Calculated properties

Au₂Zn (Fd3̄m), in the Au₂Pb lattice; r2SCAN meta-GGA; electronic density of states near the Fermi level (within about 0.2 eV): 0.292 states/eV per atom
Sr₂ZrSnO₆ (P4/mmm); DFT (PBEsol); K0: 162 GPa
Ca₂TiSnO₆ (I4/m); DFT (PBEsol); average volume per atom: 11.8 A^3/atom
LaYTa₂O₈ (C2), +0.75% (001) biaxial strain; DFT (PBE); average volume per atom: 13.4 A^3/atom
CoAg (P3̄m1); LAK (remark: doubtful: it includes the strain energy of another functional's geometry); E_form: 0.30 eV atom⁻¹
Sc2Pt8SnSb (R3m), at 3 GPa; DFT (PBEsol); average volume per atom: 17.1 A^3/atom
Ta₂Nb₂V₃N₇ (C2/m), +2.4% biaxial (001) strain at constant perpendicular cell length; r2SCAN meta-GGA; electronic density of states near the Fermi level (within about 0.4 eV): 0.544 states/eV per atom; total energy per atom referenced to zero strain: 20.57 meV atom⁻¹; average of the two in-plane principal stresses (tension taken as positive): 13.21 GPa
alpha-calcium; r2SCAN+rVV10 (remark: doubtful); avg. Fermi velocity vF: 4.214 10⁵ m/s
Te₅Se₇ (P1), +2% biaxial (001) strain at constant perpendicular cell length; DFT (PBEsol); total energy per atom referenced to zero strain: 5.384 meV atom⁻¹; average of the two in-plane principal stresses (tension taken as positive): 1.760 GPa
Co₆PdNi (Pm); PET-OMat-S (machine-learned potential); lowest zone-center optical phonon frequency (negative if imaginary): 80.11 1/cm
In₂Ga₃P₂As₃ (Imm2), at 4 GPa; r2SCAN meta-GGA; orientationally averaged effective hole mass (harmonic average): 0.167 m₀
MgCdGe₂O₄ (P4mm); DFT (PBE); orientationally averaged effective hole mass (harmonic average): 0.977 m₀
ScInN₂ (P2/m); r2SCAN meta-GGA; effective mass of electrons: 0.41 m₀
Ba₂ZrNbO₆ (P4/mmm); DFT (PBE); E_form: -3.05 eV atom⁻¹
TaNbCo₆ (P6̄m2); SevenNet-l3i5 (machine-learned potential); average volume per atom: 12.1 A^3/atom
gamma-CuI (F-43m), -2% biaxial strain in the (111) plane; rSCAN; effective mass of electrons: 0.18 m₀; vs experiment: unstrained CuI (F-43m): electron mass = 0.3 m_e (quoted handbook value)
A15 Ti₃Sb; DFT (PBE); average volume per atom: 17.8 A^3/atom; vs experiment: volume = 17.76 Å³/atom (diffraction)
Ba₂PbSb₂ (Cmc2₁); DFT (PBEsol); calculated density: 6.298 g cm⁻³; nearest-neighbor distance averaged over all atoms: 3.185 Å; a: 4.758 Å; unit-cell parameter b: 21.58 Å; lattice constant c: 7.451 Å; average distance from the Sb site to its first coordination shell: 3.013 Å
CdSnSiGeO₇ (P1), -2.4% [010] uniaxial strain; r2SCAN meta-GGA (remark: doubtful); orientationally averaged effective hole mass (harmonic average): 2.119 m₀
BaSrTi2O6 (P4/mmm); PBEsol+U; calculated smallest valence-to-conduction band gap at the same k-point: 2.410 eV; vs experiment: BaSrTi2O6 (alloy, Pm-3m): smallest direct gap = 3.96 eV (film, optical transmittance)
Ag2ZnSnS4 (I-42m), -1.5% biaxial strain in the (110) plane; PET-MAD-S 1.6 (machine-learned potential); average volume per atom: 22.6 A^3/atom
MnAu (C2/m), -1.5% biaxial strain in the (100) plane; DFT (PBEsol); electronic density of states near the Fermi level (within about 0.4 eV): 0.782 states/eV per atom; max. atomic spin moment ms: 3.429 μB; vs experiment: unstrained MnAu (distorted CsCl type, P4/mmm): ordered moment = 3.5 μB (for Mn)
NaNbO3 (R3m); PW91; calculated Eg: 2.44 eV; vs experiment: NaNbO3 (perovskite, Pbcm): band gap = 3.3 eV
BaCaHfZrO₆ (Pmmm); MACE-MPA-0 (machine-learned potential); E_form: -3.38 eV atom⁻¹